Simulation summary

crystal; space group; system; lab value; method; remark; result
Ca2AuN; P2_1/m; neutral Ca monovacancy (VCa) (15-fold site), 32-atom cell; -; DFT-r2SCAN; -; calculated gap between filled and empty levels 0.000 eV
EuSe; Fm-3m; -; a = 6.192 Å (B1), density = 6.45 g/cm³ (halite); DFT-PBEsol; -; "lattice constant a 5.961 Å; density 7.242 g/cm³; mean distance to the nearest neighbour 2.980 Å; mean distance from Se to its 6 nearest neighbours 2.980 Å"
(100) Na3LiAgCl3Br2 surface; Imm2; 6.0 Å film; -; DFT-HSE06; -; electron affinity 2.96 eV
AlB2-type zirconium boride; -; substitutional C impurity at the B site (CB), 1 in 16; -; DFT-PBE; -; density of states within about 0.4 eV of the Fermi level 0.144 states/eV per atom
HfWVIrO8; Pmmm; -; -; MACE-MPA-0 (machine-learned potential); -; "shear modulus (Hill average) 69.97 GPa; Young's modulus (Hill average) 187.5 GPa; highest zone-centre vibration of the computed cell 742.5 cm⁻¹; energy of mixing from HfWV2O8 and HfWIr2O8 in the Pmmm structure -13.09 meV/atom"
TiVSnS6; Cm; sheet, 2 layers; -; PBE+D3(BJ); -; net moment 0.10 μB per atom
(100) InGaAlAs3 surface; Imm2; 6.2 Å film; -; DFT-PBE; doubtful: it includes the strain energy of another functional's geometry; surface energy 0.63 J/m²
(001) B20 PtAl surface; -; 4.9 Å film; -; DFT-PBE; -; "mean distance to the nearest neighbour 2.522 Å; distance between the film's outermost nuclei 3.118 Å; shortest distance between two atoms 2.500 Å"
InGa2Al2P5; Pm; -; -; MACE-MPA-0+D3(BJ) (machine-learned potential); -; volume 21.3 Å³ per atom
CoNiSi2; Pmn2_1; neutral antisite Si on the Co sublattice (SiCo), under -1.5% of biaxial strain in the (100) plane (on the ordered crystal's own axes), 32-atom cell, from the pure elements; -; DFT-r2SCAN; doubtful: it includes the strain energy of another functional's geometry; defect formation energy 2.29 eV
ordered AlTe0.5Se0.5; -; 2D sheet; -; HSEsol; -; calculated band gap 2.30 eV
IrPtSi2; P2_1/m; substitutional In impurity at the Ir site (InIr), 1 in 8; -; DFT-PBEsol; -; substitution energy 3.65 eV
Ga4In4As3PSb4; P3m1; -; -; B3LYP; doubtful: it includes the strain energy of another functional's geometry; energy of mixing from GaInAsSb and GaInPSb in the P3m1 structure 1.803 meV/atom
α-quartz GeO2; P3221; (0001) surface, 9.4 Å film; -; DFT-PBE; -; electron affinity 4.93 eV
(001) BaAg2TiSe4 surface; I222; 12.6 Å film; -; DFT-PBEsol; -; electron affinity 4.35 eV
(101) RuCuAl4 surface; P4/mmm; 13.4 Å film; -; DFT-PBEsol; -; work function 4.41 eV
palladium thiophosphate; P-3m1; neutral antisite S on the Pd sublattice (SPd), 26-atom cell; -; PBE+D3(BJ); -; "mean outward shift of the defect site's first shell of neighbours 0.048 Å; largest shift of a host atom 0.090 Å"
Au; Fm-3m; (001) surface, 10.2 Å film; Au (Fm-3m): mean surface energy = 1.41 J/m² (near melting point); PBE+D3; doubtful: it includes the strain energy of another functional's geometry; surface energy 1.93 J/m²
orthorhombic germanium(II) selenide; -; 2D sheet, 2 layers; GeSe (orthorhombic (GeS-type, Pnma)): ionisation energy = 5.47 eV (photoemission); rVV10; -; ionization potential 4.80 eV
ordered Zr0.5Ti0.5Si; Pmc2_1; -; -; BLYP; -; density of states within about 0.2 eV of the Fermi level 0.296 states/eV per atom
TlPbI3; Cmcm; (110) surface, 13.1 Å film; -; DFT-PBEsol; -; electron affinity 3.66 eV
Cd2SSe; P3m1; -; -; DFT-PBEsol; -; volume 26.5 Å³ per atom
Al2Cu; C2/m; neutral antisite Cu on the Al sublattice (CuAl) (next to 6 Al and 6 Cu), 36-atom cell, Al-rich; -; DFT-PBE; -; defect formation energy 0.18 eV
ordered Ga0.8Al0.2As; Imm2; neutral As monovacancy (VAs) (next to 2 Al and 2 Ga), 30-atom cell; -; DFT-PBE; doubtful; "net spin moment of the cell 0.338 μB; largest spin moment on one atom 0.088 μB"
ordered W0.5Mo0.5S2; C2/m; 2D sheet, 1 layer; -; LAK; -; electron affinity 4.06 eV
(11-20) B2NP surface; R3m; 7.2 Å film; -; rVV10; -; electron affinity 4.87 eV
InGaSbP; I212121; -; -; DFT-PBEsol; doubtful: the gap is so narrow that the bands may be inverted; mean electron mass 0.02 electron masses
ordered GaTe0.5Se0.5; R3m; 2D sheet, 2 layers; -; rVV10; doubtful; electron affinity 4.32 eV
CeFeSi; P4/nmm; (100) surface, 4.0 Å film; -; DFT-PBE; -; largest spin moment on one atom 0.003 μB
(11-20) ordered In0.4Ga0.6P surface; R3m; 4.0 Å film; -; DFT-PBEsol; -; ionization potential 5.54 eV
NbP; Imm2; Si substituting for P (site 1 of 2), under +0.75% of biaxial strain in the (100) plane, 1 in 18; -; DFT-PBEsol; -; substitution energy 1.55 eV
(001) ordered Ge0.5Si0.5O2 surface; P-42_1m; 16.7 Å film; -; DFT-PBEsol; -; electron affinity 5.44 eV